trirutile V2WO6, uniaxial [100] strain of +1.5%, laterally clamped by r2SCAN → net spin moment 0.44 μB/atom
C6H14N8NiO2 (P21/c), at 2 GPa by r2SCAN+rVV10 → lattice parameter a 5.224 angstrom, calculated density 1.983 g/cm3, average nearest-neighbor distance 1.166 angstrom, smallest first-neighbour distance of hydrogen 1.013 angstrom, maximum first-shell H–neighbour separation r_max 1.093 angstrom [measured: C6H14N8NiO2 (P21/c): a = 5.438, b = 6.677, c = 15.437 Å (single crystal, 100 K, single-crystal X-ray diffraction, on the paper's own axes)]